rhombohedral AgLiCl2 (R-3m), ε_[0001] = -1%, uniaxial by PBE+D3 -> computed band gap 2.7 eV
rock-salt LiCl (Fm-3m), +2.4% biaxial strain in the (110) plane, other dimensions held by PBEsol -> static permittivity 14; vs experiment: unstrained LiCl (rock-salt, Fm-3m): static permittivity 11.3
trigonal TiMoS2Se2 (P3m1) by GFN1-xTB (tight binding) (remark: doubtful: it relaxed to a cell whose proportions differ from the given one's by over 8%) -> volume 19 Å³/atom
Ca3Cu2O4Cl2 (I4/mmm), +1% biaxial strain in the (001) plane by PBE (remark: doubtful) -> density of states within about 0.4 eV of the Fermi level 0.154 states/eV per atom
hexagonal Zr2Fe3Ga (P63/mmc) by r²SCAN -> density of states within about 0.4 eV of the Fermi level 0.631 states/eV per atom, spin polarisation near the Fermi level -11.38 %, largest spin moment on one atom 1.995 μB
Bi2Te2S, 2D slab, uniaxial ε = +1.2% along the shortest lattice translation by PBE -> mean distance to the nearest neighbour 3.037 Å, height between the outermost atoms 7.055 Å, shortest distance from Bi to its first shell of neighbours 3.029 Å, longest distance from Bi to its first shell of neighbours 3.056 Å, transverse strain in the plane -0.276 %
CdMnSeTe (I-4m2) by MACE-MPA-0 (machine-learned potential) (remark: not the ground state; without LO-TO splitting) -> top optical phonon 190 cm-1
tetragonal SrLaCuO4 (I4mm), (001) biaxial strain, ε = -1.5% by r²SCAN -> lattice constant a 3.786 Å, lattice constant c 12.66 Å, density 6.481 g/cm³, mean distance to the nearest neighbour 2.114 Å, shortest distance from La to its first shell of neighbours 2.367 Å, longest distance from La to its first shell of neighbours 2.694 Å
B19 TiPd, ε_[010] = +3%, uniaxial by r²SCAN -> lowest optical phonon at the zone centre (negative if imaginary) 76.75 cm⁻¹
orthorhombic InGa2PSb2 (Imm2), ε_[100] = +1.6%, uniaxial by PBEsol -> lattice constant a 4.313 Å, lattice constant b 4.279 Å, lattice constant c 17.96 Å, density 5.297 g/cm³, mean distance to the nearest neighbour 2.569 Å, shortest distance from In to its first shell of neighbours 2.576 Å
orthorhombic VNbO4 (Cmmm), ε_[100] = -1.5%, uniaxial by HSE06 -> largest spin moment on one atom 1.470 μB
L10 PtZn, (001) biaxial strain, ε = +0.5% by SevenNet-l3i5 (machine-learned potential) -> energy relative to the unstrained cell 0.434 meV/atom, mean in-plane stress, positive in tension 0.937 GPa
MnGa2S4 (I-4), spins alternating (001) planes by PBEsol -> lattice constant a 5.362 Å, lattice constant c 10.31 Å, density 3.615 g/cm³, mean distance to the nearest neighbour 2.314 Å; vs experiment: MnGa2S4 (I-4): a = 5.46 Å (single crystal, X-ray diffraction); MnGa2S4 (α, C2/c): density 3.6 g/cm³ (X-ray density)
CaO, (001) biaxial strain, ε = +2% by PBEsol+D4 -> computed smallest direct gap 3.904 eV; vs experiment: unstrained CaO (NaCl type, Fm-3m): smallest direct gap 6.88 eV (single crystal, 2 K, direct gap at X point)
rhombohedral MgZn4S4Se (R3m), ε_[0001] = +1.5%, uniaxial by PBE -> hole mass (harmonic mean over directions) 0.590 m_e, energy relative to the unstrained cell 1.498 meV/atom, uniaxial stress, positive in tension 1.566 GPa
BaSrHfTiO6 (F-43m) by LDA -> volume 13 Å³/atom
trigonal CoZnTe2 (P-3m1) by PBEsol -> volume 20 Å³/atom
orthorhombic SiGe3O8 (Immm) by MS2 -> volume 9 Å³/atom
orthorhombic Sc2In3AlN6 (Fmmm), Fmmm atomic arrangement with 67% mixed pairs by r²SCAN (remark: doubtful) -> hole mass (harmonic mean over directions) 0.597 m_e
trigonal InBNAs (P3m1), lattice parameters set to GaBNAs values by LDA (remark: doubtful) -> density of states within about 0.2 eV of the Fermi level 0.294 states/eV per atom, mean Fermi velocity 8.541 10⁵ m/s
3C-SiC (F-43m) by PBE -> lattice constant a 4.379 Å, density 3.171 g/cm³, mean distance to the nearest neighbour 1.896 Å, shortest distance from Si to another atom 1.896 Å; vs experiment: a = 4.358 Å (β), density 3.17 g/cm³ (β, whiskers)
rhombohedral HgZnTe2 (R3m) by PBE+D4 (remark: doubtful: the gap is so narrow that the bands may be crossed or inverted) -> computed smallest direct gap 0.118 eV
geikielite (MgTiO3) by PBEsol -> energy of formation -3.0 eV/atom; vs experiment: formation enthalpy -1570 kJ/mol (298 K, Kubaschewski's thermochemical tables)
orthorhombic Pb3HfNb2O9 (Cmmm) by r²SCAN -> volume 14 Å³/atom